Computed values

Task: estimate the DFT-LDA result for CoCu (P-6m2) (+2.25% biaxial strain in the (10-10) plane).
Answer: volume per atom 10.8 Å^3/atom

Q: What does DFT (PBEsol) give for NbYO4 (P-4m2, no. 115) (at a pressure of 8 GPa)?
A: The harmonic average of the effective mass of holes over crystal directions is 1.288 m_e.

Q: What does DFT (PBEsol) give for HfSiO4 (I41/amd, no. 141)?
A: The harmonic average of the effective mass of holes over crystal directions is 2.401 m_e.

Task: estimate the PBE+U result for Zn3CrAlO6 (R3m).
Answer: cell length a 3.198 Å and c 41.72 Å

Task: estimate the BLYP+D3 result for LiAgCSe3 (Cc) (at 6 GPa).
Answer: volume per atom 18.9 Å^3/atom

Task: estimate the DFT (PBE) result for Ag4CuNiSn2 (Pmm2).
Answer: enthalpy of formation 0.05 eV per atom

Task: estimate the rVV10 result for ordered HgS0.5Se0.5 (R-3m, no. 166).
Answer: density of states within about 0.2 eV of the Fermi energy 0.540 states/eV per atom, mean Fermi velocity ⟨v_F⟩ 4.852 10⁵ m/s and relative energy E_rel (reference: Amm2 structure) -86.88 meV atom⁻¹

Q: What does DFT (PBE) give for CoPtOSe (R3m, no. 160) ([11-20] axis strained uniaxially by +1.5%) (remark: doubtful)?
A: The density of states within about 0.2 eV of the Fermi energy is 0.450 states/eV per atom.

Task: estimate the PET-MAD-S 1.6 (machine-learned potential) result for Ni4N (P-43m, no. 215) (+2% biaxial strain parallel to (001)).
Answer: volume per atom 10.5 Å^3/atom

Q: What does CHGNet 0.3.0 (machine-learned potential) give for a 2D sheet of PtSe2?
A: The in-plane ⟨Y_2D⟩ is 16.92 N/m.

Q: What does DFT (PBEsol) give for SnCdCa (P-62m, no. 189)?
A: The cell length a is 7.556 Å, the c is 4.623 Å, the density is 5.911 g/cc and the mean NN distance is 3.007 Å.
In experiments on SnCdCa (P-62m), a = 7.627, c = 4.7 Å (single crystal, powder XRD).

Task: estimate the DFT (PBEsol) result for NaRbS (P4/nmm, no. 129).
Answer: electron band mass 0.27 m_e

Q: What does DFT (PBE) give for Al4Cu3Ti7 (P4mm, no. 99) (-1% biaxial strain parallel to (001))?
A: The volume per atom is 15.3 Å^3/atom.

Task: estimate the DFT-LDA result for AuNiSn2 (P-6m2) (-3.6% biaxial strain in the (0001) plane).
Answer: density of states within about 0.2 eV of the Fermi energy 0.392 states/eV per atom

Task: estimate the PET-OMAD-S (machine-learned potential) result for GeSi2C3 (Imm2).
Answer: volume per atom 11.1 Å^3/atom

Q: What does GW (G0W0 from PBE) give for smithsonite (ZnCO3) (R-3c) (+1.6% biaxial strain in the (0001) plane)?
A: The calculated direct band gap is 7.097 eV.

Task: estimate the PET-MAD-S 1.6 (machine-learned potential) result for Al2Y (Fd-3m, no. 227) (-0.5% biaxial strain parallel to (001)).
Answer: softest optical mode frequency at q = 0 (negative if unstable) 144.2 cm⁻¹

Task: estimate the LAK result for cuprite Cu2O.
Answer: volume per atom 13.6 Å^3/atom
When it is measured, the volume is 12.97 Å³/atom (diffraction).

Q: What does HSE06@PBE give for β-quartz SiO2 (-1.6% biaxial strain parallel to (0001))?
A: The calculated band gap is 7.45 eV.
Measurements on unstrained SiO2 (α-quartz, P3121) find a band gap of 8.9 eV.

Q: What does DFT (r2SCAN) give for La2VCrO6 (P4/mmm)?
A: The calculated band gap is 0.00 eV.

Task: estimate the DFT (PBE) result for ordered Ga0.5Al0.5As (P3m1, no. 156) (+0.75% biaxial strain parallel to (0001)).
Answer: harmonic average of the effective mass of holes over crystal directions 0.165 m_e

Task: estimate the PBEsol+D3 result for ordered MgGa0.5Al1.5O4 (C2/m, no. 12).
Answer: electron band mass 0.33 m_e

Q: What does DFT (PBE) give for V4PdAs (P4/mcc)?
A: The magnetic moment is 0.00 Bohr magnetons per atom.

Q: What does DFT (PBEsol) give for YSc2N3 (Immm, no. 71)?
A: The density is 4.998 g/cc, the mean NN distance is 2.253 Å, the cell length a is 3.247 Å, the cell length b is 4.627 Å, the c is 9.768 Å and the mean Y-site bond distance (CN = 6) is 2.348 Å.

Task: estimate the DFT-LDA result for B2 RuTi (remark: without LO-TO splitting).
Answer: maximum zone-center phonon frequency (no LO-TO splitting) 233 cm⁻¹

Q: What does DFT (PBEsol) give for a 2D sheet of ordered MoSe1.5S0.5 (remark: doubtful)?
A: The electron affinity (EA) is 4.07 eV.

Task: estimate the PET-OMat-S (machine-learned potential) result for CrMoW2C4 (Pmm2, no. 25) (ordered Pmm2 structure with 22% unlike-atom pairs).
Answer: volume per atom 10.0 Å^3/atom

Task: estimate the DFT (PBE) result for Bi2O2Se (I4/mmm, no. 139).
Answer: volume per atom 19.1 Å^3/atom
Experiment gives it a volume of 18.49 Å³/atom (diffraction).

Task: estimate the DFT (PBE) result for NiCr3B2C (Cmcm, no. 63).
Answer: volume per atom 8.5 Å^3/atom

Q: What does DFT (PBEsol) give for SnTeSe (Cm)?
A: The density is 6.237 g/cc, the mean NN distance is 2.801 Å, the cell length a is 13.25 Å, the cell length b is 7.881 Å, the c is 7.901 Å and the cell angle beta (conventional cell) is 122.9 °.

Task: estimate the DFT (PBEsol) result for B3P2As (I-4m2) (+0.5% uniaxial strain along [100]).
Answer: softest optical mode frequency at q = 0 (negative if unstable) 208.7 cm⁻¹

Q: What does DFT (PBE) give for VTi2CN2 (P-3m1, no. 164) ([0001] axis strained uniaxially by +0.8%) (remark: doubtful)?
A: The volume per atom is 9.5 Å^3/atom.